Formula & Symmetry & System & Method & Remark & Result & observed \\
\hline
cotunnite-type CaH$_2$ & Pnma, #62 & - & PBEsol & - & calculated minimum direct band gap 3.550 eV & - \\
α-quartz SiO2 & P3221 & at 1.5 GPa & r2SCAN & without LO-TO splitting & highest optical phonon frequency at Γ 1159 1/cm & SiO2 (P3221) at ambient pressure: highest zone-centre phonon 1157 cm⁻¹ (1.5 K, infrared reflectivity fit) \\
AgTiV$_2$O$_6$ & Cm, #8 & - & rev-vdW-DF2 & doubtful: it includes the strain energy of another functional's geometry & formation enthalpy -2.28 eV/atom & - \\
Mn$_4$FeNi$_5$ & P4/mmm, #123 & - & PBE & - & density of states within about 0.2 eV of the Fermi energy 0.713 states/eV per atom; spin polarisation in the vicinity of the Fermi level -57.92 %; largest local spin magnetic moment μ$_{spin}$ 3.541 μ_B & - \\
Fe$_2$Mn$_3$ & I4/mmm, #139 & - & PBE & not the ground state & crystal density 8.258 g/cc; ⟨d$_{NN}$⟩ 2.419 angstrom; lattice parameter a 2.810 angstrom; cell length c 14.08 angstrom; average distance from the Mn site to its first coordination shell 2.559 angstrom & - \\
Ba4BiAsSb2O12 & I4/mmm & -1% uniaxial strain along [001] & PET-MAD-S 1.6 (machine-learned potential) & - & volume per atom 14.8 Å3/atom & - \\
Ge6Sn2Se7Te & Pm & +1.5% biaxial strain in the (001) plane & HSE06@PBE & - & calculated minimum direct band gap 0.554 eV & - \\
AlGa2P3 & I-4m2 & +1% biaxial strain in the (001) plane & PBEsol & - & relative change in the (001) interplanar spacing -0.950 % & - \\